We ran r2SCAN on AgHg$_{2}$AlTe$_{4}$ (silver mercury aluminum telluride) in No. 121 (P = 3 GPa) and found that its calculated smallest direct gap is 0.705 eV.
When the Pd-Ni-In compound PdNiIn in No. 129 is calculated with SevenNet-l3i5 (machine-learned potential) (remark: doubtful: the cell is unstable against strain in DFT), the elastic constant C11 is 126.7 GPa, the elastic constant C12 is 104.5 GPa, the elastic constant C13 is 79.56 GPa, the elastic constant C33 is 133.6 GPa and the elastic constant C44 is -51.91 GPa.
When CsBeAs (cesium beryllium arsenide) in No. 187 is calculated with r2SCAN+rVV10 (remark: doubtful), the hole mass (harmonic mean over directions) is 0.375 m_e.
We ran PET-MAD-S 1.6 (machine-learned potential) on Li2B2STe2Se in C2 and found that its shear modulus (Hill average) is 27.68 GPa, its Young's modulus (Hill average) is 69.51 GPa, its Poisson's ratio (Hill average) is 0.256, its longitudinal speed of sound in a polycrystal is 4.432 km/s, its transverse speed of sound in a polycrystal is 2.539 km/s and its elastic Debye temperature is 312.4 K.
When MgTe (magnesium telluride) in No. 160 is calculated with RS-DDH, the calculated band gap is 3.68 eV. When MgTe (phase not stated) is measured, the band gap is 3.49 eV.
When WMoSe4 in R3m is calculated with GFN1-xTB (tight binding) (remark: doubtful: it relaxed to a cell whose proportions differ from the given one's by over 8%), the volume is 19.2 Å³/atom.
We ran HSE06 on In$_{2}$AlN$_{2}$P in No. 156 and found that its density of states within about 0.4 eV of the Fermi level is 0.035 states/eV per atom.
We ran PBEsol on the V-W compound V$_{3}$W in No. 123 and found that its resistivity at 300 K is 14.6 μΩ cm.
When the Mo-Ni-Al compound MoNi$_{2}$Al in No. 123 is calculated with PBEsol, the bulk modulus is 213 GPa.
We ran r2SCAN on Cd$_{4}$Zn$_{3}$Te$_{7}$ (cadmium zinc telluride) in No. 160 and found that its hole mass (harmonic mean over directions) is 0.259 m_e.
We ran HSE06 on CoB (cobalt monoboride) in No. 63 (+3.38% shear deformation between [010] and [100]) and found that its density of states within about 0.2 eV of the Fermi level is 0.178 states/eV per atom, its mean Fermi velocity is 4.631 10⁵ m/s, its energy relative to the unstrained cell is 4.900 meV/atom and its shear stress is 6.173 GPa.
When LaCuSnS$_{3}$ (lanthanum copper tin sulfide) in No. 11 (-2% biaxial strain parallel to (001)) is calculated with PBEsol, the lowest optical phonon at the zone centre (negative if imaginary) is 41.06 cm⁻¹, the mean electronic relative permittivity is 9.771 and the long-wavelength refractive index (mean over directions) is 3.126.
We ran PET-MAD-S 1.6 (machine-learned potential) on the Ti-Rh-Al compound TiRh$_{2}$Al in No. 123 (remark: doubtful: it relaxed to a cell whose proportions differ from the given one's by over 8%; without LO-TO splitting) and found that its highest zone-center phonon is 385 cm-1.
We ran HSE06 on Ir$_{4}$P$_{4}$Te$_{3}$S in No. 146 (+3% biaxial strain parallel to (0001)) and found that its calculated smallest direct gap is 2.076 eV, its energy relative to the unstrained cell is 29.14 meV/atom and its mean in-plane stress, positive in tension is 8.442 GPa.
When Rb$_{2}$InSbTe$_{4}$ in No. 10 is calculated with optB88-vdW, the calculated smallest direct gap is 0.642 eV.
When MgGeN$_{2}$ (magnesium germanium nitride) in No. 156 (ε_[0001] = -1%, uniaxial) is calculated with PBEsol, the calculated smallest direct gap is 0.247 eV. In the lab, MgGeN2 (Pna21) shows a band gap of 4.28 eV (film, optical transmittance).
When La$_{2}$Ir$_{2}$GeSi in No. 99 is calculated with PET-MAD-S 1.6 (machine-learned potential), the formation energy is -0.91 eV/atom.
We ran MACE-MPA-0 (machine-learned potential) on V4CrFe3 in C2 and found that its formation energy is -0.08 eV/atom.
When CaInFeF$_{6}$ (calcium indium iron fluoride) in No. 149 is calculated with SevenNet-l3i5 (machine-learned potential) (remark: without LO-TO splitting), the highest zone-center phonon is 457 cm-1.
We ran PET-OMat-S+D3(BJ) (machine-learned potential) on SiBr$_{4}$ (tetrabromosilane) in No. 121 and found that its volume is 34.4 Å³/atom. When SiBr4 (P21/c) is measured, the volume is 33.91 Å³/atom (147 K, diffraction).
We ran PBEsol on TaWN$_{2}$ (tantalum tungsten nitride) in No. 157 (remark: doubtful) and found that its density of states within about 0.4 eV of the Fermi level is 0.513 states/eV per atom.
We ran HSE03+SOC on HfW$_{2}$N$_{3}$ (hafnium tungsten nitride) in No. 155 and found that its calculated band gap is 0.00 eV.
We ran r2SCAN+D3(BJ)-ATM on the Ba-Ag-Al compound BaAg$_{2}$Al$_{3}$ in No. 191 and found that its calculated band gap is 0.00 eV.
When the Zr-Sc-Ru-Pt compound Zr$_{3}$Sc$_{3}$Ru$_{2}$Pt$_{4}$ in No. 139 is calculated with MACE-MPA-0 (machine-learned potential), the transverse speed of sound in a polycrystal is 1.939 km/s and the elastic Debye temperature is 248.2 K.
We ran PBEsol on Pt3Pd3Ag3In2Ga in Cmm2 and found that its volume is 15.9 Å³/atom.
When the Hf-Ag compound HfAg$_{2}$ in No. 129 (P = 7.5 GPa) is calculated with r2SCAN (remark: without LO-TO splitting), the highest zone-center phonon is 184 cm-1.
When Cs$_{2}$Li$_{2}$MgZnS$_{4}$ in No. 21 is calculated with PET-OMAD-S (machine-learned potential), the shear modulus (Hill average) is 20.22 GPa, the Young's modulus (Hill average) is 47.98 GPa, the highest zone-centre vibration of the computed cell is 453.6 cm⁻¹, the energy of mixing from CsLiMgS2 and CsLiZnS2 in the I-4m2 structure is 1.982 meV/atom, the Poisson's ratio (Hill average) is 0.187 and the longitudinal speed of sound in a polycrystal is 3.827 km/s.
When Sr$_{3}$SSe$_{2}$ in No. 164 is calculated with MACE-MPA-0+D3(BJ) (machine-learned potential), the volume is 29.0 Å³/atom.
We ran PBEsol on TiGe$_{3}$N$_{4}$O$_{2}$ in No. 1 (remark: doubtful) and found that its hole mass (harmonic mean over directions) is 4.622 m_e.
When Ti$_{2}$VC (titanium vanadium carbide) in No. 194 is calculated with PET-OMat-S (machine-learned potential), the lowest optical phonon at the zone centre (negative if imaginary) is 57.17 cm⁻¹.
We ran PBEsol+DMFT on Ti$_{4}$AuSiC$_{2}$ in No. 187 and found that its calculated band gap is 0.00 eV.
We ran r2SCAN+D3(BJ) on TiNb$_{3}$S$_{8}$ (titanium niobium sulfide) in No. 12 and found that its volume is 19.3 Å³/atom.